r2SCAN+D3(BJ) run on Ba2Au2Sn(100) (space group No. 71), 4.8 Å film finished: E_vac − E_CBM = 2.5 eV
DFT-PBEsol run on SrAu2SiSe4(010) (space group No. 23), 7.7 Å film finished: E_vac − E_CBM = 3.9 eV
DFT-PBEsol run on YbAu2Si2, thin film exposing the (100) face, about 11 Å thick finished: lattice constant a = 4.252 Å, unit cell dimension b = 10.02 Å, average distance from each atom to its closest neighbor = 2.548 Å, geometric thickness (center to center of the outermost atoms) = 8.820 Å
PET-OMat-S (machine-learned potential) run on hexagonal C40 titanium disilicide finished: formation enthalpy = -0.5 eV/atom; vs experiment: TiSi2 (Fddd): formation enthalpy -170 kJ/mol (give or take 0.029, by high-temperature calorimetry)